First-principles data

We ran GGA-PBEsol on cubic CsPbBr3 (space group Pm-3m) (-1.2% uniaxial strain along [110]) and found that its reciprocal of the direction-averaged inverse hole effective mass is 0.133 m_0, its strain energy is 0.275 meV per atom and its longitudinal stress in uniaxial tension (+) or compression (−) is -0.168 GPa. As measured, unstrained CsPbBr3 (Pnma) has a hole mass of 0.24 m_e (single crystal, angle-resolved photoelectron spectroscopy).
When Mg2ZnO3 (space group P-3m1) (-2.4% biaxial strain in the (0001) plane) is calculated with GGA-PBEsol, the strain energy is 13.20 meV per atom and the mean biaxial stress (tension positive) is -9.665 GPa.
When lanthanum copper oxyselenide (space group No. 129) (-1.5% biaxial strain in the (110) plane) is calculated with r2SCAN+D3(BJ), the cell volume per atom is 17.5 Å^3/atom. Experiment gives unstrained LaCuOSe (P4/nmm) a volume of 18.19 Å³/atom (diffraction).
We ran PBE+D3(BJ) on SnReSe<sub>4</sub> (space group P-6m2, No. 187) and found that its N(E) within ~0.2 eV of E<sub>F</sub> is 0.533 states/eV per atom.